{"formula": "manganese bromide (MnBr₂)", "sg": "C2/m", "case": "under +3% shear between [010] and [001]", "xc": "LDA (VWN)", "largest atomic spin magnetic moment [μ_B]": 4.370, "measured": "unstrained MnBr2 (CdI2 type, P-3m1): ordered moment = 5 μB (for Mn)"}
{"formula": "bismuth chromium oxide (BiCrO₃)", "sg": "R32", "case": "-1% uniaxial deformation along [0001]", "xc": "DFT (PBE)", "largest atomic spin magnetic moment [μ_B]": 3.029, "measured": "unstrained BiCrO3 (C2/c): ordered moment = 2.55 μB (for Cr, by neutron diffraction)"}
{"formula": "lithium manganese cobalt oxide (Li₄Mn₃CoO₈)", "sg": "P2", "xc": "PBE+U", "largest atomic spin magnetic moment [μ_B]": 3.820}
{"formula": "cerium copper germanide (CeCu₂Ge₂)", "sg": "I4/mmm", "xc": "LDA (VWN)", "largest atomic spin magnetic moment [μ_B]": 0.458, "measured": "ordered moment = 1.05 μB (powder, for Ce, 1.6 K, neutron diffraction)"}
{"formula": "Sc9Ni5Ge8", "sg": "Immm", "xc": "DFT (PBE)", "largest atomic spin magnetic moment [μ_B]": 0.000}
{"formula": "Sr2RuBiO6", "sg": "Fm-3m", "xc": "r2SCAN meta-GGA", "remark": "not the ground state", "largest atomic spin magnetic moment [μ_B]": 2.141}
{"formula": "sodium iron oxide (Na₂FeO₄)", "sg": "Cmcm", "case": "ferromagnetic (001) sheets with alternating magnetization", "xc": "LDA+U", "largest atomic spin magnetic moment [μ_B]": 1.323}
{"formula": "yttrium manganese cobalt oxide (Y₂MnCoO₆)", "sg": "P6̄m2", "case": "+2% biaxial strain parallel to (112̄0)", "xc": "HSE06 hybrid DFT", "remark": "not the ground state", "largest atomic spin magnetic moment [μ_B]": 3.270}
{"formula": "Fe2PdZn", "sg": "P4/mmm", "xc": "WC", "remark": "not the ground state", "largest atomic spin magnetic moment [μ_B]": 2.633}
{"formula": "Li8MgMn3Ni4", "sg": "P-43m", "xc": "DFT (PBE)", "largest atomic spin magnetic moment [μ_B]": 3.610}
{"formula": "Cr₂SbTe", "sg": "P6̄m2", "case": "(0001) biaxial strain, ε∥ = +2.4%, ε⊥ = 0", "xc": "HSE06 hybrid DFT", "largest atomic spin magnetic moment [μ_B]": 3.805}
{"formula": "Rb3NiGe2O7", "sg": "C2/c", "xc": "r2SCAN meta-GGA", "largest atomic spin magnetic moment [μ_B]": 1.950}
{"formula": "intermetallic Ti₃VCo₈", "sg": "R3m", "xc": "DFT (PBE)", "largest atomic spin magnetic moment [μ_B]": 0.720}
{"formula": "NiPS₃", "sg": "C2/m", "case": "-0.5% biaxial strain parallel to (001)", "xc": "DFT-LDA", "largest atomic spin magnetic moment [μ_B]": 0.944, "measured": "unstrained NiPS3 (monoclinic layered honeycomb, C2/m): ordered moment = 1.05 μB (for Ni, quoted from earlier experiment)"}
{"formula": "Mn₂Ca₂SiGe₃", "sg": "Immm", "xc": "DFT (PBE)", "largest atomic spin magnetic moment [μ_B]": 2.910}
{"formula": "LiMnRhO4", "sg": "Imma", "case": "+2% uniaxial strain along [100]", "xc": "r2SCAN meta-GGA", "largest atomic spin magnetic moment [μ_B]": 2.922}
{"formula": "nickel oxide (NiO)", "sg": "R3̄m", "case": "+1.2% biaxial strain parallel to (112̄0)", "xc": "WC", "largest atomic spin magnetic moment [μ_B]": 1.300, "measured": "unstrained NiO (rhombohedral, R-3m): ordered moment = 2 μB (for Ni, neutron diffraction)"}
{"formula": "lutetium manganese germanide (Lu₄Mn₇Ge₆)", "sg": "Im3̄m", "xc": "DFT (PBE)", "largest atomic spin magnetic moment [μ_B]": 3.320}
{"formula": "hafnium titanium tantalum oxide (HfTi₂TaO₈)", "sg": "Pm", "case": "at the lattice parameters of HfTi₂VO₈", "xc": "HSE06 hybrid DFT", "largest atomic spin magnetic moment [μ_B]": 0.361}
{"formula": "rubidium manganese antimonide (RbMnSb)", "sg": "P4/nmm", "case": "at the lattice parameters of CsMnSb", "xc": "DFT (PBE)", "largest atomic spin magnetic moment [μ_B]": 4.147, "measured": "unstrained RbMnSb (P4/nmm): ordered moment = 4.22 μB (powder, for Mn, 9.9 K, neutron diffraction)"}
{"formula": "Mn₂SSe", "sg": "R3̄m", "xc": "r2SCAN meta-GGA", "largest atomic spin magnetic moment [μ_B]": 4.257}
{"formula": "rhombohedral BiFeO3", "sg": "R3c", "case": "at 10 GPa", "xc": "r2SCAN meta-GGA", "largest atomic spin magnetic moment [μ_B]": 3.701, "measured": "BiFeO3 (perovskite, R3c) at ambient pressure: ordered moment = 3.7 μB (for Fe, neutron diffraction)"}
{"formula": "sodium cobalt oxide (Na₄Co₃O₆)", "sg": "Cm", "xc": "r2SCAN meta-GGA", "largest atomic spin magnetic moment [μ_B]": 2.670}
{"formula": "intermetallic Mg₂EuCu₉", "sg": "P6₃/mmc", "xc": "PBE+U", "largest atomic spin magnetic moment [μ_B]": 6.710}
{"formula": "Mn2SeTe", "sg": "P-6m2", "xc": "DFT (PBE)", "largest atomic spin magnetic moment [μ_B]": 3.888}
{"formula": "NbCrCN", "sg": "R3m", "xc": "DFT-LDA", "largest atomic spin magnetic moment [μ_B]": 1.545}
{"formula": "V4GaS8", "sg": "F-43m", "xc": "DFT (PBE)", "largest atomic spin magnetic moment [μ_B]": 1.209, "measured": "V4GaS8 (rhombohedral lacunar spinel, R3m): ordered moment = 0.22 μB (for V, 1.5 K, powder neutron diffraction)"}
{"formula": "NiSrK₂N₆O₁₂", "sg": "Fm3̄", "case": "at 1.5 GPa", "xc": "DFT (PBEsol)", "largest atomic spin magnetic moment [μ_B]": 1.367}
{"formula": "intermetallic SmNd", "sg": "P6₃/mmc", "xc": "PW91", "largest atomic spin magnetic moment [μ_B]": 5.867}
{"formula": "silver vanadium fluoride (Ag₂VF₆)", "sg": "P3̄m1", "xc": "r2SCAN meta-GGA", "largest atomic spin magnetic moment [μ_B]": 0.974}
{"formula": "MnPS₃", "sg": "C2/m", "xc": "HSE06 hybrid DFT", "remark": "not the ground state", "largest atomic spin magnetic moment [μ_B]": 4.473, "measured": "ordered moment = 4.43 μB (for Mn, by neutron diffraction)"}
{"formula": "copper indium fluoride (CuInF₄)", "sg": "R3̄m", "xc": "DFT-LDA", "largest atomic spin magnetic moment [μ_B]": 0.112}